DFT results

Formula	Space group	Case	Functional	Remark	Result	observed
Sc5SbP4	Immm	-	optB86b-vdW	-	electronic density of states near the Fermi level (within about 0.2 eV) 0.166 states/eV per atom	-
hexagonal Rh$_2$Zr	P6$_3$/mmc	-	DFT-r2SCAN	-	ρλ along the c-axis 9.977 10⁻¹⁶ Ω m²	-
As2STeSe	P2/m	fixed Sb2STeSe cell	r2SCAN+rVV10	-	lowest zone-centre optic mode frequency (negative when imaginary) -162.7 cm^-1	-
tetragonal Ag$_4$Ga$_2$La	I4/mmm	-	DFT-PBEsol	-	E$_{form}$ -0.23 eV atom⁻¹	-
PtCoO2	R-3m	-	DFT-PBEsol	doubtful: two programs disagree under PBEsol	intraband plasma frequency ω$_p$ (E ∥ c) 0.133 eV; ρλ along the c-axis 14480 10⁻¹⁶ Ω m²	-
Hf3Au6Zn2Ga	Immm	on the lattice of Hf3Rh6Zn2Ga	MACE-MPA-0 (machine-learned potential)	-	lowest zone-centre optic mode frequency (negative when imaginary) -28.83 cm^-1	-
hexagonal AsClTe	P6$_3$mc	-	MACE-MPA-0+D3(BJ) (machine-learned potential)	without LO-TO splitting	maximum zone-center phonon frequency (no LO-TO splitting) 253 cm^-1	-
Y2RuNiZn	Imm2	+1% biaxial strain in the (001) plane	DFT-PBEsol	-	lowest zone-centre optic mode frequency (negative when imaginary) 93.79 cm^-1	-
cubic BaLu$_2$O$_4$	Fd$\bar{3}$m	-	DFT-PBEsol	-	elastic stiffness c44 49.52 GPa; Poisson's ratio (Voigt–Reuss–Hill average) 0.368; longitudinal sound velocity v$_l$ (polycrystalline) 4.556 km s⁻¹; speed of sound (shear waves, polycrystal) 2.080 km s⁻¹; Debye temperature (elastic) 274.5 K	-
rock-salt cadmium monosulfide	Fm$\bar{3}$m	-	PBEsol+D3(BJ)	without LO-TO splitting	maximum zone-center phonon frequency (no LO-TO splitting) 165 cm^-1	CdS (F-43m): highest zone-centre phonon 246 cm⁻¹ (film, 4.1 nm, 100 K, in situ resonant Raman)
hexagonal Hf$_2$InN	P6$_3$/mmc	-	MACE-MPA-0 (machine-learned potential)	-	modulus of rigidity (Hill average) 78.86 GPa; E$_{VRH}$ 202.1 GPa; elastic stiffness c11 238.8 GPa; elastic stiffness c12 81.33 GPa; elastic stiffness c13 119.5 GPa; elastic stiffness c33 283.8 GPa	-
orthorhombic HgSeTe$_3$Zn$_3$	Pmm2	-	TASK	-	calculated direct gap E$_g$,dir 1.446 eV	-
NaInGeO4	I-4	-	DFT-r2SCAN	-	static relative permittivity 6.0	-
indium monoantimonide (InSb)	-	P = 3 GPa	DFT-PBEsol	-	κ$_l$,avg (300 K) 11.52 W/(m K); mean κ$_{lat}$ of the monoisotopic crystal at T = 300 K 11.60 W/(m K)	InSb (F-43m) at ambient pressure: thermal conductivity 0.17 W/(cm K) (273 K)
rhombohedral As$_2$BaRu	R$\bar{3}$m	-	optB88-vdW	doubtful	Fermi velocity averaged over the Fermi surface 3.061 10⁵ m/s	-
chalcopyrite zinc silicon diarsenide	-	P = 3 GPa	DD-RSH-CAM	-	calculated band-gap energy 1.63 eV	ZnSiAs2 (I-42d) at ambient pressure: band gap 1.7 eV